Lu2S3 in Pnma; DFT (r2SCAN); density: 7.29 g/cm³; energy above competing phases: 56 meV/atom; cohesive energy: 5.77 eV/atom; vs experiment: Lu2S3 (rhombohedral, R-3c): density 6.26 g/cm³ (298 K)
Al2Sr in P4/nmm; DFT (r2SCAN); energy above competing phases: 17 meV/atom; states at Fermi level: 0.19 per eV per atom
Ag3SBr in Fmm2; DFT (PBEsol); formation energy: -0.10 eV/atom
Ni3Sn-type Pt3U; DFT (r2SCAN); density: 19.17 g/cm³; energy above competing phases: -67 meV/atom; cohesive energy: 6.51 eV/atom; states at Fermi level: 1.10 per eV per atom; vs experiment: density 19.43 g/cm³ (DO19 type, X-ray density, X-ray diffraction)
LiRhO2 in I41/amd; hybrid DFT (HSE06); calculated least direct gap: 2.15 eV
2:1 NC:As mixed monolayer on the carbon face of cubic (3C) SiC(111); DFT (PBEsol); grafting energy: 0.640 eV per site
Pt/Rh(111) under +1% strain at 25 °C and 10 Pa; our DFT code (PBE); lowest exchange energy with the second layer: 0.29 eV; barrier of O + H: 0.80 eV; barrier of OH + H: 0.21 eV; log10 of the cleaning time in seconds: 0.54
matlockite-type CaHCl; DFT (r2SCAN); net magnetic moment: 0.00 μB/atom
HfO2: polar orthorhombic HfO2 with 1 Si, 1 Y and 1 H added, and 2 Hf removed, structure 39cae8; our DFT code (PBEsol); energy from the start: 0.24 eV
Ir2RuSrB2 in Cmmm; DFT (r2SCAN); net magnetic moment: 0.00 μB/atom
Ru: the Ru(0001) surface with 1 C, 2 N and 2 H added, structure d82bbb; our DFT code (PBEsol); energy from the start: -3.72 eV
CsBaF3 in Pnma; r2SCAN+rVV10; formation energy: -3.63 eV/atom
MgLaSi in Pnma, (101) slab; RPBE; barrier to splitting gaseous NH3 in RPBE: 0.13 eV; barrier to splitting adsorbed NH3 in RPBE: 0.76 eV; transition-state energy for splitting NH3 in RPBE: 0.13 eV; adsorption energy of whole NH3 in RPBE: -0.62 eV; energy of NH3's fragments side by side in RPBE: -1.57 eV
BiSF in R-3m, (0001) slab; r2SCAN+rVV10; ionization energy: 6.50 eV
4H-SiC, doped with 10^17.75 cm⁻³ Al, grown at 1550 °C with anion share 1; VASP (PBEsol with hybrid band edges); log10 of the holes per cm³: 15.72; log10 of the compensating charge per cm³: 12.69; supersaturation: -1.06 eV
CaRuSiH in P4/nmm; r2SCAN+rVV10; net magnetic moment: 0.00 μB/atom
SnLa3 in I4/mmm, (112) slab; DFT (PBE); surface energy: 0.71 J/m2
Mg2SrN2 in P-3m1; DFT (r2SCAN); calculated band gap: 2.42 eV
LaCsO2 in P63/mmc; r2SCAN+rVV10; volume: 20.8 Å³/atom
Si: the Si(001) surface with 2 B and 4 H added, structure b34639; our DFT code (PBEsol); energy from the start: -3.99 eV
HF/trifluoroacetic acid at 190 °C and 3000 Pa; our DFT code (PBE-D3) (remark: the pressure is the additive's, beside 1,000 Pa of HF); helper's saddle energy on nitride: -0.64 eV; helper's share of the nitride's rate: 0.97; helper's saddle energy on oxide: 0.03 eV; log10 of the selectivity for nitride: 5.49
Pd3ThSe4 in Pm-3n, (211) surface; r2SCAN+rVV10; work function: 4.72 eV
ZnBaBr4 in Pnna; a hybrid's calculation of manganese's light (HSE06 ΔSCF on r2SCAN+U's structure, scaled to measurement); energy of Mn²⁺'s emission: 2.25 eV
BeBaSe2 in C2/c; hybrid DFT (HSE06); calculated band gap: 2.96 eV
SrAlSiH in P3m1; hybrid DFT (HSE06); calculated band gap: 1.12 eV; vs experiment: optical gap 0.63 eV (at an unstated temperature, by optical absorption)
Au2Zr6O in I4/mmm; a learned potential, which relaxed it where DFT didn't; volume, as a learned potential alone relaxes it: 18.83 Å³ per atom; formation energy, as a learned potential alone relaxes it: -0.946 eV per atom; energy above rivals, as a learned potential alone relaxes it: 24 meV per atom
niobium-doped MoS2 containing 50 mol% WS2, with a dopant concentration of 10^19.5 cm⁻³, after growth in 10^−3.5 bar of hydrogen at 925 °C and anion share 0.88 followed by annealing at 425 °C; VASP (PBEsol with hybrid band edges) (remark: hydrogen from H2 or its compound with the anion, whichever gives it the lower chemical potential); log10 of the holes per cm³: 18.29; log10 of the solubility per cm³: 20.45; supersaturation: -0.606 eV
FeMg2H6 in Fm-3m, H interstitial (H(i)); r2SCAN, against HSE06's band edges; interstitial hydrogen's donor level below the conduction-band bottom: 0.92 eV; defect's acceptor level, above the valence-band top: 3.34 eV; defect's deepest level, from the nearer band edge: 0.92 eV
CaAuAl2 in Cmcm; DFT (r2SCAN); calculated band gap: 0.00 eV
ZrNF in R-3m; r2SCAN+D4; volume: 11.7 Å³/atom
Pb3NiBa in I4mm; r2SCAN+rVV10; volume: 27.6 Å³/atom
Be5Pt in F-43m, (100) slab; r2SCAN+rVV10; work function: 4.70 eV